DFT results

Calculations on GaInNAs (R3m, #160) (pressure: 1 GPa) with r2SCAN+rVV10 yield a volume per atom of 18 A^3/atom.
With PBEsol, we obtain for NbMoPt4Si6 (Pm) (-1% uniaxial strain along [010]) an a-axis length of 5.486 angstrom, a cell length b of 3.496 angstrom, a lattice parameter c of 9.227 angstrom, a ρ_calc of 10.68 g cm⁻³, a mean nearest-neighbor separation of 2.441 angstrom and a shortest Si–neighbor distance in the first coordination shell of 2.394 angstrom.
Calculations on Si2CGe (P-4m2, #115) (+1% isotropic strain within the (001) plane) with LDA yield a volume per atom of 15 A^3/atom.
Calculations on TaPtTe4 (C2/m, #12) with rev-vdW-DF2 yield a volume per atom of 29 A^3/atom.
Experimentally, unstrained LiNbO3 (R-3c) has a volume of 10.29 Å³/atom (diffraction). Calculations on paraelectric LiNbO3 (uniaxially strained by +3% along [1-100]) with PBEsol yield a volume per atom of 11 A^3/atom.
Calculations on Cu6SbAsS8 (Pm) (+2.4% biaxial strain in the (100) plane) with PBE yield a volume per atom of 20 A^3/atom.
With LDA, we obtain for Y2InN3 (P-3m1, #164) a bulk modulus B_0 of 185 GPa.
With r2SCAN0, we obtain for Pb3Ti2SnO9 (Pm, #6) (+0.75% isotropic strain within the (001) plane) a calculated E_g^dir of 4.514 eV.
With WC, we obtain for a two-dimensional crystal of CuCl2 (in-plane uniaxial ε = +3%, ⊥ shortest lattice translation, other dimensions kept constant) a calculated VBM–CBM gap of 0.0 eV.
Calculations on ordered Hf0.5Zr0.5O2 (Pc, #7) (+1% isotropic strain within the (100) plane) with PBE (remark: doubtful) yield a conduction-band effective mass of 2.05 m_0.
Calculations on BC2P (P222_1, #17) (under uniaxial strain of -3.6% in the [100] direction, other dimensions fixed) with SevenNet-0 (machine-learned potential) (remark: doubtful: it relaxed to a cell whose proportions differ from the given one's by over 8%) yield a strain-induced change in total energy of 12.55 meV atom⁻¹ and a uniaxial stress σ (positive in tension) of -13.76 GPa.
Experimentally, Ni3Mn (Pm-3m) has an ordered moment of 3.2 μB (for Mn, ordered alloy). Calculations on L12 Ni3Mn (Pm-3m) with r2SCAN yield a DOS within ~0.2 eV of E_F of 0.491 states/eV per atom, a spin polarisation in the vicinity of the Fermi level of -31.43 % and a maximum spin magnetic moment on a single atom of 3.628 μB.
Calculations on AgFeC2O6 (R-3, #148) (under uniaxial strain of -3% in the [0001] direction, other dimensions fixed) with r2SCAN (remark: not the ground state) yield a total magnetic moment per atom of 0.5 μ_B/atom.
With PET-MAD-S 1.6 (machine-learned potential), we obtain for rock-salt SnP (Fm-3m, #225) a ΔH_f of 0.0 eV/atom.
Calculations on Al3PAs2 (I-4m2, #119) (uniaxially strained by -2.25% along [100]) with GFN1-xTB (tight binding) yield a volume per atom of 21 A^3/atom.
In experiments on CuF2 (P21/c), the ordered moment is 0.75 μB (for Cu, at 1.9 K, by neutron diffraction, on a powder). Calculations on rutile-type CuF2 (P4_2/mnm, #136) with PBEsol yield a DOS within ~0.2 eV of E_F of 0.424 states/eV per atom, a spin polarisation in the vicinity of the Fermi level of -97.73 % and a maximum spin magnetic moment on a single atom of 0.736 μB.
Calculations on Ba2PbSnO6 (P4/mmm) (+0.75% uniaxial strain along [100]) with PBEsol yield a strain-induced change in total energy of 0.460 meV atom⁻¹ and a uniaxial stress σ (positive in tension) of 1.448 GPa.
Calculations on ordered Ga0.75Al0.25N (Pm, #6) (+2% isotropic strain within the (001) plane) with PBEsol yield a strain-induced change in total energy of 10.60 meV atom⁻¹ and an average in-plane normal stress (+ tensile, − compressive) of 7.541 GPa.
Calculations on TbMn2Fe (R-3m, #166) with PBE yield an a-axis length of 5.047 angstrom and a lattice parameter c of 24.57 angstrom.
Calculations on Nb2SSe3 (P3m1) with vdW-DF-C09 yield a DOS within ~0.2 eV of E_F of 0.886 states/eV per atom.
Measurements on RuAl (Pm-3m) find a volume of 13.39 Å³/atom (diffraction). With PET-MAD-S 1.6 (machine-learned potential), we obtain for B2 RuAl (Pm-3m, #221) a volume per atom of 13 A^3/atom.
Calculations on ScAuGa (P6_3mc, #186) (+1.6% isotropic strain within the (0001) plane) with PBE yield a volume per atom of 19 A^3/atom.
With mBJ, we obtain for Pb2B2O5 (P-1, #2) a calculated VBM–CBM gap of 4.0 eV.
When NiTe (P63/mmc) is measured, the volume is 18.45 Å³/atom (diffraction). Calculations on NiTe (R3m, #160) with r2SCAN yield a volume per atom of 19 A^3/atom.